Computed values

- HfSSe (C2/m, #12): LDA (remark: doubtful: it includes the strain energy of another functional's geometry) enthalpy of formation -1.51 eV/atom
- Cl2INa3 (P-3m1, #164), point defect Te_{I}, on 1 of 4 sublattice sites: SCAN (remark: doubtful) net magnetic moment of the simulation cell (spin only) 1 μ_B
- CoCuNi (P3m1, #156): RPBE (remark: doubtful: it includes the strain energy of another functional's geometry) enthalpy of formation 0.11 eV/atom
- Sb2Se3 (Pnma), sheet, 4 layers: LDA IP 5.22 eV; vs measured: Sb2Se3 (orthorhombic, Pbnm setting, Pnma): ionisation energy 5.13 eV ((100) face, XPS valence band edge and secondary electron cut-off)
- Zn2STe (P3m1): HSE06@PBE computed lowest direct bandgap 1.122 eV
- GeN2Zn (R3m, #160), point defect In_{Ge}, on 1 of 7 sublattice sites: PBEsol lattice parameter a 3.198 angstrom, c 15.88 angstrom, avg. dopant–NN distance (4 neighbors) 2.156 angstrom, relative change in volume per atom 1.745 %
- beta-Ga2O3 (C2/m), (100) surface, 18.2 Å film: HSE06@PBE computed VBM–CBM gap 3.66 eV; vs measured: bulk Ga2O3 (β, C2/m): optical gap 4.7 eV (single crystal, (100) face, UV transmission)
- hcp Co (P63/mmc), (0001) surface, 6.0 Å film: LDA mean density of states in a window of roughly ±0.2 eV centred on EF 1.276 states/eV per atom, spin polarization P close to the Fermi level -73.46 %, largest atomic spin magnetic moment 1.637 μ_B